Crystal & Space group & Case & Functional & V/N [Å^3/atom] & experiment \\
\hline
trigonal Mo2W & P-3m1 & - & MACE-MPA-0 (machine-learned potential) & 15.8 & - \\
trigonal AlTi3HfN3 & P-3m1 & +1% uniaxial deformation along [0001] & DFT-LDA & 11.5 & - \\
orthorhombic stannous telluride (SnTe) & Cmcm & -0.5% uniaxial deformation along [100] & rev-vdW-DF2 & 31.8 & unstrained SnTe (Fm-3m): volume 31.55 Å³/atom (diffraction) \\
orthorhombic NiIrSi2 & Pmn21 & - & GGA-PBE & 13.6 & - \\